Simulation summary

PBE gives β-cristobalite silicon dioxide in I-42d, no. 122 (+0.5% biaxial strain in the (001) plane) an elastic strain energy of -0.033 meV/atom and a ⟨σ_∥⟩ (tension positive) of 0.224 GPa.

PBE gives ReMoO5 in Cc (+1% biaxial strain in the (100) plane) an electronic density of states near the Fermi level (within about 0.4 eV) of 0.373 states/eV per atom, an elastic strain energy of 1.671 meV/atom and a ⟨σ_∥⟩ (tension positive) of 2.568 GPa.

PET-MAD-S 1.6+D3(BJ) (machine-learned potential) gives K2SiF6 in Fm-3m (+1% biaxial strain in the (111) plane) an elastic strain energy of 0.382 meV/atom and a ⟨σ_∥⟩ (tension positive) of 0.462 GPa.

r2SCAN predicts that trigonal GaAlAsSb in P3m1, no. 156 (remark: without LO-TO splitting) has a highest optical phonon frequency at Γ of 359 cm-1.

PET-OMAD-S (machine-learned potential) predicts that rhombohedral In2Al2AsSb3 in R3m, no. 160 has a bulk modulus B_0 of 48 GPa.

MACE-MPA-0 (machine-learned potential) gives monoclinic MnVNP in Cc, no. 9 (remark: without LO-TO splitting) a highest optical phonon frequency at Γ of 493 cm-1.

PBEsol+D3(BJ) gives cubic zinc(II) selenide a shear modulus (VRH average) of 22.78 GPa, an aggregate Young's modulus Y (VRH) of 61.72 GPa, an elastic stiffness constant C11 of 88.71 GPa, an elastic stiffness constant C44 of 32.54 GPa and a shear sound speed (polycrystalline) of 2.033 km s⁻¹. Experiment gives it a shear modulus of 28.9 GPa (polycrystal, ultrasonic pulse-echo overlap), a Young's modulus of 75.4 GPa (polycrystal, ultrasonic pulse-echo overlap), a C11 of 80.96 GPa (single crystal), a C44 of 40.6 GPa (298 K) and a transverse speed of sound of 2.46 km/s.

r²SCAN+rVV10 gives hexagonal PdMnSi in P-62m, no. 189 (on the lattice of NbMnSi) a calculated band gap of 0.00 eV.

GFN1-xTB (tight binding) gives cubic SnSi7 in P-43m, no. 215 (+0.5% biaxial strain in the (001) plane) an elastic strain energy of 0.414 meV/atom and a ⟨σ_∥⟩ (tension positive) of 0.579 GPa.

HSE06@PBE gives monoclinic GeSi2N4 in Pm, no. 6 (+4.5% shear strain between [010] and [100]) a calculated band gap of 4.99 eV.

PBEsol gives rhombohedral In2Ga3P5 in R3m, no. 160 (-2.25% biaxial strain in the (0001) plane, other dimensions held) a conduction-band effective mass of 0.10 m₀.

MACE-MPA-0 (machine-learned potential) gives TiCoNi2Al2 in P3m1 (+3% biaxial strain in the (0001) plane) an elastic strain energy of 21.84 meV/atom and a ⟨σ_∥⟩ (tension positive) of 8.972 GPa.

PBEsol gives a free-standing 2D crystal of MgP2SnS6 (-0.8% biaxial strain in its plane) a valence band maximum below the vacuum level of 5.60 eV.

GFN1-xTB (tight binding) predicts that Al3InP4 in P-43m (+0.5% uniaxial strain along [001]) has a min. optical phonon freq. at Γ (imag. as negative) of 78.50 cm-1.

PBEsol gives FeCrSiGe in P21 (+1% biaxial strain in the (100) plane) a magnetic moment of 0.35 Bohr magnetons per atom.

r2SCAN predicts that monoclinic Pt5Te4 in P21/c, no. 14 has a formation energy from the elements of -0.35 eV/atom.